Simulation summary

NaLi2AgI4 in I-42m, -1.5% uniaxial strain along [110] by PBEsol → calculated smallest valence-to-conduction band gap at the same k-point 3.035 eV
Bi2SrO4 in C2/m, -1% axial strain in the [001] direction by HSE06+D3(BJ) → calculated smallest valence-to-conduction band gap at the same k-point 3.813 eV, energy relative to the unstrained structure 0.188 meV atom⁻¹, uniaxial stress σ (positive in tension) -0.370 GPa
NiAs-type BaO in P63/mmc, +2.4% uniaxial strain along [1-100], other dimensions held by B3LYP → calculated smallest valence-to-conduction band gap at the same k-point 4.243 eV, energy relative to the unstrained structure 3.946 meV atom⁻¹, uniaxial stress σ (positive in tension) 2.423 GPa; vs observed: unstrained BaO (NaCl type, Fm-3m): smallest direct gap 3.98 eV (single crystal, 2 K, direct gap at X point)
TlKTeSe4 in Cm, +0.8% equibiaxial strain in (001) by MN12-SX → calculated smallest valence-to-conduction band gap at the same k-point 1.697 eV
zinc-blende SiGe in F-43m, +0.5% equibiaxial strain in (111) by HSE06 → calculated smallest valence-to-conduction band gap at the same k-point 2.472 eV
CsRbAu2 in P4/mmm by PBEsol → calculated smallest valence-to-conduction band gap at the same k-point 1.300 eV
BTeF in Amm2 by HSE06+D3 → calculated smallest valence-to-conduction band gap at the same k-point 2.576 eV
TiHfO4 in P2/c, in the HfZrO4 lattice by HSEsol → calculated smallest valence-to-conduction band gap at the same k-point 4.136 eV
GaInI6 in C2, in the InGaAt6 lattice by RS-DDH+SOC → calculated smallest valence-to-conduction band gap at the same k-point 2.551 eV
BeO in I4/m, +4.5% biaxial strain in the (001) plane, other dimensions held by HSE06 → calculated smallest valence-to-conduction band gap at the same k-point 7.653 eV; vs observed: unstrained BeO (P63mc): band gap 10.6 eV
KSeO2F in P2_1/m, -0.8% axial strain in the [100] direction by r²SCAN → calculated smallest valence-to-conduction band gap at the same k-point 3.867 eV
Cs2AgBiBr6 in Fm-3m, at 6 GPa by BLYP → calculated smallest valence-to-conduction band gap at the same k-point 2.363 eV; vs observed: Cs2AgBiBr6 (Fm-3m): smallest direct gap 2.5 eV (film, optical absorption)
Si2GeSn in R3m, +0.8% equibiaxial strain in (0001) by r²SCAN → calculated smallest valence-to-conduction band gap at the same k-point 0.185 eV
GaInSc2N4 in R3m by HSE06 → calculated smallest valence-to-conduction band gap at the same k-point 2.604 eV
BeZn3S4 in I-42m by SG4 → calculated smallest valence-to-conduction band gap at the same k-point 2.778 eV
Ta2CaO6 in P4/mmm, in the SrTa2O6 lattice by WC → calculated smallest valence-to-conduction band gap at the same k-point 2.684 eV
PbP2Te4 in R-3m, in the PbAs2Te4 lattice by HSE06 → calculated smallest valence-to-conduction band gap at the same k-point 0.826 eV
BiRb2IO6 in Fm-3m by PBEsol+D3(BJ) → calculated smallest valence-to-conduction band gap at the same k-point 1.437 eV
HfK2H6 in P-62m, +1.5% (0001) biaxial strain, out-of-plane dimension fixed by r²SCAN → calculated smallest valence-to-conduction band gap at the same k-point 4.517 eV
GeSi3 in P-4m2, +4.5% shear strain between [100] and [001] by MN15 → calculated smallest valence-to-conduction band gap at the same k-point 2.254 eV
Zn3MoN4 in Pmn21, -3% biaxial strain in the (001) plane, other dimensions held by vdW-DF-cx → calculated smallest valence-to-conduction band gap at the same k-point 2.384 eV
Au2CS3 in P2_1/m by HISS → calculated smallest valence-to-conduction band gap at the same k-point 1.482 eV
NbAlO4 in Cmmm, in the TiNbO4 lattice by HSE06 → calculated smallest valence-to-conduction band gap at the same k-point 2.955 eV
In3P2Sb in I-4m2, at 1 GPa by TASK → calculated smallest valence-to-conduction band gap at the same k-point 0.950 eV